Ag4(SO4)Te (space group P213, #198)
functional: DD-RSH-CAM with spin-orbit coupling
calculated band gap E_g: 2.24 eV

GaAlS3 (space group Cmc21)
functional: HSE
calculated minimum vertical gap between the valence and conduction bands: 3.65 eV

MgSiSe3 (space group Cmc21, #36)
functional: rev-vdW-DF2
magnetic moment: 0.00 μ_B/atom

CuAs2O6 (space group C2/m, #12)
functional: r²SCAN
V/N: 9.9 Å³ per atom

La2Pd3Ge5(101) surface (space group Ibam, #72)
functional: r²SCAN
specific surface energy: 0.95 J m-2

K2ZrO2(O2) (space group Pbcn)
functional: r²SCAN
self-trapped hole (STH) level above E_v: 3.10 eV
self-trapped hole (STH) binding energy: 1.54 eV
O-site self-trapped hole (STH) level above the valence band edge: 3.10 eV

CdAsSe2Br (space group C2/m, #12), Ge_As defect
functional: r²SCAN+rVV10, against HSE06's band edges
donor CTL below the CB minimum: 1.07 eV
acceptor ionization energy ΔE_A from the valence band edge: 0.40 eV
deepest defect energy level (above the VBM or below the CBM, whichever is closer): 0.40 eV

Zr2W3Re(11-22) surface (space group P63/mmc, #194)
functional: r²SCAN
specific surface energy: 3.10 J m-2

NbCuSi (space group Pnma, #62)
functional: r²SCAN
theoretical density: 7.33 g/cm^3
energy above the lowest-energy combination of other phases: 23 meV per atom
atomisation energy per atom: 5.50 eV/atom
D(E_F): 0.11 per eV per atom

cubic trimagnesium dinitride
functional: r²SCAN, without spin-orbit coupling, at 300 K
conduction-band density of states effective mass: 0.22 m₀
hole DOS mass: 15.70 m₀

TaNb2N3 (space group P63/mmc, #194), dilute Cu impurity
functional: r²SCAN
copper heat of solution: 2.19 eV
solution energy of Cu at the solubility limit: 2.19 eV
misfit volume of Cu: -2.0 Å³
solution enthalpy difference (at saturation minus from the element): 0.00 eV

Ba2Bi2O5 (space group P21/c, #14)
functional: HSE
magnetic moment: 0.00 μ_B/atom

KSr2ThRhZn3 (space group P3m1, #156)
functional: r²SCAN
magnetic moment: 0.00 μ_B/atom

Mg2W3O8 (space group P63mc, #186)
functional: r²SCAN
theoretical density: 8.42 g/cm^3
energy above the lowest-energy combination of other phases: 25 meV per atom
atomisation energy per atom: 6.28 eV/atom

Sc2TiAl6 (space group I41/amd, #141)
functional: r²SCAN
formation energy: -0.47 eV/atom

YZn (space group Cmcm, #63)
functional: r²SCAN
formation energy: -0.35 eV/atom
lab value: YZn (Pm-3m): formation enthalpy -0.465 eV per atom (give or take 0.023, extrapolated from higher temperatures, at 298 K, from the vapour pressure of zinc)

Ba2NI (space group R-3m, #166)
functional: r²SCAN+rVV10
calculated minimum vertical gap between the valence and conduction bands: 1.26 eV

Mg17Ga12 (space group I-43m, #217)
functional: r²SCAN
formation energy: -0.11 eV/atom

CoNi4BiSb4 (space group Cmcm)
functional: r²SCAN
magnetic moment: 0.00 μ_B/atom

lithium rhenate(VII) (space group P3121, #152)
functional: r²SCAN
magnetic moment: 0.00 μ_B/atom

LiZnAlAs2 (space group P-4m2, #115)
functional: NEVPT2
Co²⁺ ⁴A_2 → ⁴T_1(F) transition energy: 0.88 eV
⁴T1(P) crystal-field transition energy of divalent cobalt: 2.36 eV

Hf3AsN3(0001) surface (space group P-31m, #162)
functional: r²SCAN
E_vac − E_F: 5.54 eV

RbSc4Zr3N8 (space group R-3m, #166)
functional: r²SCAN
formation energy: -1.90 eV/atom

Pt9Ge2As6 (space group Fm-3m, #225)
functional: r²SCAN+rVV10
theoretical density: 11.77 g/cm^3
atomisation energy per atom: 5.08 eV/atom
D(E_F): 0.51 per eV per atom

Ba7Cu4PdIr4O24 (space group Cmm2)
functional: r²SCAN+U
maximum local magnetic moment: 1.04 μ_B
magnetization: 0.00 T
FM stabilisation energy against the most favourable competing order: -22 meV per magnetic atom

titanium trialuminide(10-17) surface (space group R-3m, #166)
functional: r²SCAN
specific surface energy: 1.26 J m-2

TiVB3(170) surface (space group Cmcm, #63)
functional: r²SCAN
E_vac − E_F: 4.62 eV

KNaZnSiSe4 (space group P4/nbm, #125)
functional: r²SCAN+rVV10
incompressibility: 32 GPa

CuCoVO4 (space group Cmcm, #63)
functional: r²SCAN+U
formation energy: -1.68 eV/atom

Zr3SiC(001) surface (space group Cmcm, #63)
functional: r²SCAN
specific surface energy: 2.19 J m-2

ScV17B36 (space group P6/mmm)
functional: r²SCAN
theoretical density: 5.09 g/cm^3
atomisation energy per atom: 6.43 eV/atom
D(E_F): 0.369 per eV per atom

Zr3Cd2B4 (space group P-3m1)
functional: r²SCAN
theoretical density: 7.04 g/cm^3
energy above the lowest-energy combination of other phases: 20 meV per atom
atomisation energy per atom: 5.62 eV/atom
D(E_F): 0.22 per eV per atom